{"formula": "NiSi₂", "sg": "Fm3̄m", "xc": "PBE", "atomic volume [Å³/atom]": 13.5, "lab value": "volume = 13.17 Å³/atom (diffraction)"}
{"formula": "HfN", "sg": "P6₃/mmc", "case": "started as P63/mmc", "xc": "PET-MAD-S 1.6 (machine-learned potential)", "atomic volume [Å³/atom]": 11.5, "lab value": "HfN (Fm-3m): volume = 11.53 Å³/atom (diffraction)"}
{"formula": "NbTiSr₂O₆", "sg": "P4/mmm", "case": "-1.6% uniaxial strain along [001]", "xc": "MACE-MPA-0 (machine-learned potential)", "atomic volume [Å³/atom]": 12.9}
{"formula": "SrTi2GeO6", "sg": "P4/mmm", "case": "at 2 GPa", "xc": "PBEsol", "atomic volume [Å³/atom]": 11.4}
{"formula": "Ti₃ZrO₈", "sg": "Cm", "case": "+1% biaxial strain in the (010) plane", "xc": "PBEsol", "atomic volume [Å³/atom]": 12.2}
{"formula": "orthorhombic SnWO₄", "case": "-2.4% biaxial strain in the (010) plane", "xc": "PBEsol", "atomic volume [Å³/atom]": 13.1, "lab value": "unstrained SnWO4 (Pnna): volume = 13.65 Å³/atom (diffraction)"}
{"formula": "HfO₂", "sg": "P4₂/nmc", "xc": "PBEsol", "atomic volume [Å³/atom]": 10.8, "lab value": "HfO2 (P21/c): volume = 11.53 Å³/atom (diffraction)"}
{"formula": "Zn4S3O", "sg": "Cm", "case": "-2.4% biaxial strain in the (010) plane", "xc": "PBEsol+D3", "atomic volume [Å³/atom]": 16.7}
{"formula": "BiIn₂CaP", "sg": "P6₃mc", "xc": "PBE+D4", "atomic volume [Å³/atom]": 29.5}
{"formula": "In₅PAs₄", "sg": "I4̄", "case": "-1% biaxial strain in the (001) plane", "xc": "PBEsol", "atomic volume [Å³/atom]": 27.4}
{"formula": "face-centered cubic Pt", "xc": "revPBE", "atomic volume [Å³/atom]": 15.9, "lab value": "volume = 15.09 Å³/atom (diffraction)"}
{"formula": "SnHf₂GeO₈", "sg": "Immm", "case": "at 10 GPa", "xc": "PBE", "atomic volume [Å³/atom]": 11.4}
{"formula": "GePb2", "sg": "P-3m1", "xc": "PET-OMat-S (machine-learned potential)", "atomic volume [Å³/atom]": 36.6}
{"formula": "In₃AlGa₄As₈", "sg": "R3m", "xc": "MACE-MPA-0 (machine-learned potential)", "atomic volume [Å³/atom]": 26.0}
{"formula": "InGaY₂N₄", "sg": "I4̄m2", "xc": "MS2", "atomic volume [Å³/atom]": 13.0}
{"formula": "Cd₃SeTe₂", "sg": "I4̄m2", "xc": "Stillinger-Weber (force field)", "atomic volume [Å³/atom]": 31.8}